Calculated properties

formula & space group & case & method & calculated direct band gap [eV] & expt. \\
\hline
CdSiO$_3$ & Pmn2$_1$, No. 31 & with the lattice vectors of ZnSiO$_3$ & PBE & 1.627 & unstrained CdSiO3 (P21/c): band gap = 5.1 eV (powder, 10 K, synchrotron UV-VUV luminescence excitation edge) \\
CdZnGa$_4$O$_8$ & F$\bar{4}$3m, No. 216 & - & WC & 1.895 & - \\
ilmenite-type ZnSiO$_3$ & R$\bar{3}$, No. 148 & - & PBE+D3(BJ) & 3.921 & - \\
Cd3HgS2Se2 & Cm & - & r2SCAN & 0.757 & - \\
Ba$_2$ZrHfO$_6$ & P4/mmm, No. 123 & - & HSEsol & 4.938 & - \\
Li$_2$PdO$_2$ & Immm, No. 71 & -2.25% [010] uniaxial strain, lateral dimensions fixed & PBE0@PBE & 4.455 & - \\
Ga$_2$Al$_2$SbAs$_3$ & Amm2, No. 38 & - & HSE06 & 1.160 & - \\
Ba$_2$PbGeF$_{12}$ & C2/m, No. 12 & -4.5% [010] uniaxial strain & SCAN & 3.870 & - \\
lonsdaleite Si & - & - & HSE06 & 1.805 & Si (Fd-3m): smallest direct gap = 3.4 eV (300 K) \\
Pb2SSe & - & sheet & HSE06 & 1.808 & - \\
Na$_4$H$_3$F & P4/mmm, No. 123 & - & PBEsol & 4.556 & - \\
Sc$_2$InN$_3$ & P$\bar{3}$m1, No. 164 & biaxial ε$_∥$ = -2%, (10$\bar{1}$0) plane & HSEsol & 2.495 & - \\